Calculated properties

compound	symmetry	case	functional	theoretical bandgap [eV]	experiment
NiFe	R-3m	(10-10)-oriented surface, thickness t = 3.6 Å	DFT (LDA)	0.0	-
YSc2InAlN5	Imm2	-	DFT-HSE06	1.9	-
Ga4Al2P3Sb2As	Cm	-	HSE06@PBE	1.0	-
MgCdO2	P4/mmm	(110)-oriented surface, thickness t = 4.6 Å	HSE06@PBE	1.8	-
pyrite-type RuTe2	-	(001)-oriented surface, thickness t = 9.6 Å	DFT-PBEsol	0.4	bulk RuTe2 (Pa-3): band gap 0.39 eV (single crystal, optical absorption)
In4AlGaSe3S3	Cm	-	r2SCAN+D3(BJ)	1.7	-
Si2CGe	P3m1	(11-20)-oriented surface, thickness t = 3.4 Å	DFT-r2SCAN	0.9	-
3R-Nb2CS2	-	2D sheet, 2L	r2SCAN+D3(BJ)	0.0	bulk Nb2CS2 (MXene): band gap 0 eV (a metal, no gap)